First-principles data

HSE06 run on CoCu2O2S2Sr2 in I4/mmm finished: maximum local spin moment = 2.599 μ_B [lab value: ordered moment 3.81 μB (for Co, powder neutron diffraction)]
SOGGA run on AlB8Mg3 in P6/mmm finished: electronic DOS in a window of about ±0.4 eV centered on the Fermi energy = 0.191 states/eV per atom
LDA run on CoPTe in P213, (001) surface, 11.5 Å film finished: ionization energy = 4.9 eV
r2SCAN run on α′-Ag3In in Pm-3m finished: electronic DOS in a window of about ±0.4 eV centered on the Fermi energy = 0.284 states/eV per atom
optB88-vdW run on PdAg in P-6m2, (11-20) surface, 5.6 Å film finished: E_vac − EF = 5.0 eV
PBEsol run on Al3CoRu2 in P4/nmm, neutral Ru_Al (8-fold site), relative to the pure elements, supercell of 24 atoms finished: formation enthalpy = 2.2 eV
HSE06 run on (0 1 0) AuCoNa2O4 surface in Amm2, 5.4 Å thick (remark: not the ground state) finished: total magnetic moment per atom = 0.2 μ_B/atom
r2SCAN+D3(BJ)-ATM+SOC run on (1 0 0) Cs2SbTl surface in Imm2, 6.9 Å thick (remark: doubtful: it includes the strain energy of another functional's geometry) finished: surface energy γ = 0.3 J m⁻²
vdW-DF-cx run on CaHf2Ir2 in I4/mmm, (100) surface, 6.6 Å film (remark: doubtful: it includes the strain energy of another functional's geometry) finished: surface energy γ = 2.0 J m⁻²
r2SCAN+D3(BJ)-ATM run on Al3Ga3Ti4Zn2 in Cm finished: calculated bandgap = 0.0 eV
HSE06+D3 run on HfS3SeZr in C2/m, two-dimensional (2D) nanosheet, 2-layer finished: ionization energy = 6.6 eV
GAM run on Ir5MnV4 in P4/mmm, Ta_V (site 2 of 2), x_Ta = 12.5% finished: electronic DOS in a window of about ±0.4 eV centered on the Fermi energy = 1.059 states/eV per atom, spin polarization near the Fermi level = 3.82 %
vdW-DF-cx run on gray tin (Sn), Pb_Sn, 1 in every 32 substituted finished: electronic DOS in a window of about ±0.4 eV centered on the Fermi energy = 0.092 states/eV per atom
rev-vdW-DF2 run on O4Sn3 in P21/c finished: calculated largest Eg near the Fermi energy = 1.879 eV, calculated E_LUMO − E_HOMO = 1.879 eV [lab value: O4Sn3 (P21/c): band gap 2.46 eV (powder, nanostructure, UV-vis diffuse reflectance)]
HSE06 run on (0 0 1) Ag2Au3In surface in P2/m, 12.8 Å thick (remark: doubtful: the k-mesh, or the interpolation on it, may be too coarse) finished: E_vac − EF = 4.3 eV
r2SCAN+SOC run on Y3Ag2In in P4/mmm, (110) surface, 5.1 Å film finished: E_vac − EF = 3.4 eV
HSE06+D3(BJ) run on Sb4As2S3Se6 in P-1 finished: photon energy at which the absorption coefficient reaches 10 μm⁻¹ = 1.448 eV, 589 nm reflectivity = 52.90 %, refractive index n (λ = 589 nm) = 5.324, extinction coefficient k at 589 nm = 2.286, refractive index n (λ = 193 nm) = 0.979, extinction coefficient k at 193 nm = 1.776
r2SCAN run on Mg4Ir2GeSi in P-6m2 finished: V/N = 17 Å3/atom
rVV10 run on HfS8Zr3 in P2/m, two-dimensional (2D) nanosheet, 1 layer thick finished: conduction band minimum below the vacuum level = 5.4 eV
HSE06 run on Co2Ga3Ti in Cmcm (remark: doubtful: the average over energy may be far from the value at the Fermi level itself, and can even change the other way) finished: electronic DOS in a window of about ±0.4 eV centered on the Fermi energy = 0.445 states/eV per atom
HSE06 run on (1 0 0) NiPt2Zn surface in I4/mmm, 9.7 Å thick (remark: doubtful: it includes the strain energy of another functional's geometry) finished: surface energy γ = 1.8 J m⁻²
r2SCAN run on Al2CuNi3 in P4/mmm (remark: doubtful: the average over energy may be far from the value at the Fermi level itself, and can even change the other way) finished: electronic DOS in a window of about ±0.4 eV centered on the Fermi energy = 0.452 states/eV per atom
r2SCAN run on Hf5N4 in R-3m, C_N (site 2 of 2), 1 in every 16 substituted (remark: doubtful) finished: substitution energy = 1.1 eV
PBEsol run on cubic double perovskite AlO6Sr2Ta, Cd_Ta, 1 in every 4 substituted (remark: doubtful) finished: substitution energy = 12.7 eV